We ran HSE06 on Ag2O4Se (Fddd, orthorhombic) and found that its computed min. direct gap is 2.07 eV and its computed band-gap energy (incl. SOC) is 2.05 eV. When MgZn3V4O14 (magnesium zinc vanadium oxide) (P1, triclinic) (without spin polarization) is calculated with r2SCAN+U+rVV10, the crystal density is 3.80 g/cm^3. We ran r2SCAN on In3GaO6 (Ia-3) and found that its bulk modulus B0 is 177 GPa. We ran r2SCAN on NiAs-type ScTe (P63/mmc, hexagonal) and found that its volume per atom is 25.7 Å³ per atom. When Cl6Cs2Ge (Fm-3m, cubic) is calculated with HSE06, the computed band gap Eg is 3.46 eV. When MgHgSe2 (magnesium mercury selenide) (Pmn21, orthorhombic) is calculated with the RPA on the bulk modulus (on r2SCAN's orbitals), the RPA bulk modulus is 47.9 GPa. We ran HSE06 on CsO3Sb (R-3, rhombohedral) and found that its computed min. direct gap is 4.59 eV. When Na2ZnO2 (sodium zinc oxide) (P21/c, monoclinic) is calculated with r2SCAN, the crystal density is 3.68 g/cm^3, the E_compound − E_competing phases is -4 meV/atom and the atomization energy per atom is 3.40 eV/atom. We ran r2SCAN+rVV10 on P2S6Sn (R3, rhombohedral) and found that its magnetic moment per atom is 0.00 μ_B/atom. We ran r2SCAN+U on Ni2O4Si (Fd-3m, cubic) and found that its maximum on-site magnetic moment is 1.70 Bohr magnetons, its saturation magnetization is 0.00 T and its min(E_non-FM) − EFM is -2 meV per magnetic atom. Measurements on Ni2O4Si (Pnma) find an ordered moment of 2.08 μB (for Ni, the larger of two sites' moments, at 2 K, by neutron diffraction, on a powder). When Ba3MoN4 (barium molybdenum nitride) (Pbca, orthorhombic) is calculated with r2SCAN, the crystal density is 5.44 g/cm^3, the E_compound − E_competing phases is -62 meV/atom and the atomization energy per atom is 4.95 eV/atom. We ran GW (G₀W₀@r2SCAN) on Li2MgH4 (Pbam) and found that its computed band gap Eg is 6.07 eV. We ran r2SCAN on the (221) facet of intermetallic La2AgAuCd (Cmmm, orthorhombic) and found that its vacuum work function is 3.10 eV. When Rb2LiSbCl6 (Fm-3m) is calculated with diffusion Monte Carlo on cohesion (with LDA's fixed nodes), the DMC atomization energy per atom is 3.09 eV/atom. When K3Cr11S18 (potassium chromium sulfide) (C2/m, monoclinic) is calculated with r2SCAN, the maximum on-site magnetic moment is 2.76 Bohr magnetons, the saturation magnetization is 0.00 T and the min(E_non-FM) − EFM is -19 meV per magnetic atom. We ran r2SCAN on intermetallic Ni3Ir8 (C2/m, monoclinic) and found that its crystal density is 19.42 g/cm^3, its E_compound − E_competing phases is 17 meV/atom, its atomization energy per atom is 6.44 eV/atom and its density of states at the Fermi level is 0.99 per eV per atom. When Nd3CoP2 (neodymium cobalt phosphide) (Pnma, orthorhombic) is calculated with r2SCAN, the formation energy per atom is -1.11 eV/atom. When the (10-1) facet of Li2SO4·H2O (P21, monoclinic) is calculated with r2SCAN+rVV10, the surface energy σ is 0.42 J/m2. We ran r2SCAN on Ba3Ti2O7 (barium titanium oxide) (I4/mmm, tetragonal) and found that its crystal density is 6.01 g/cm^3, its E_compound − E_competing phases is 8 meV/atom and its atomization energy per atom is 6.26 eV/atom. When PdSe (palladium selenide) (P42/m, tetragonal) is calculated with r2SCAN+rVV10, the formation energy per atom is -0.38 eV/atom. We ran PBEsol on Mn2PdB (manganese palladium boride) (Cmcm, orthorhombic) and found that its magnetic moment per atom is 0.00 μ_B/atom. When intermetallic YCdTl (P63mc, hexagonal) is calculated with r2SCAN, the magnetic moment per atom is 0.00 μ_B/atom. When L12 Fe3Ge is calculated with r2SCAN+DMFT at 600 K with a fixed double counting, paramagnetic, the charge gap of the paramagnetic DMFT solution is 0.0 eV, the highest DMFT-calculated instantaneous local moment along the quantization axis is 2.27 Bohr magnetons and the largest long-lived local moment along one axis in paramagnetic DMFT is 1.67 Bohr magnetons. We ran HSE06 on Cs2HfO3 (Cmcm) and found that its magnetic moment per atom is 0.00 μ_B/atom. We ran r2SCAN+rVV10 on the (110) surface of NaCuS2 (P21/c) and found that its surface energy σ is 0.40 J/m2. When AsCuGeSe (R3m, rhombohedral) is calculated with r2SCAN, the formation energy per atom is -0.19 eV/atom. When Li4Ti9O20 (lithium titanium oxide) (I41/a, tetragonal) is calculated with r2SCAN+U, the formation energy per atom is -3.10 eV/atom. We ran r2SCAN on Zr5CrSb2 (zirconium chromium antimonide) (I4/mcm, tetragonal) and found that its maximum on-site magnetic moment is 2.84 Bohr magnetons, its saturation magnetization is 0.00 T, its absolute spin polarisation at the Fermi level is 0.00 % and its min(E_non-FM) − EFM is -79 meV per magnetic atom. We ran AFQMC on cohesion (with the RPA's size correction) on SiTe (Cmc21, orthorhombic) and found that its cohesive energy from auxiliary-field quantum Monte Carlo is 3.62 eV/atom and its relative correlation contribution to the cohesive energy is 50 %. We ran r2SCAN on G-phase Co16Ge7Zr6 and found that its shear elastic modulus is 102 GPa and its Young's modulus of elasticity is 256 GPa. When gunningite (ZnSO4·H2O) is calculated with the RPA on the volume (on r2SCAN's orbitals), the equilibrium volume V0 within the random phase approximation (RPA) is 9.84 Å³ per atom. Measurements on it find a volume of 9.83 Å³/atom (diffraction). When the (0001) facet of KMgP (potassium magnesium phosphide) (P63/mmc, hexagonal) is calculated with r2SCAN, the surface energy σ is 0.38 J/m2.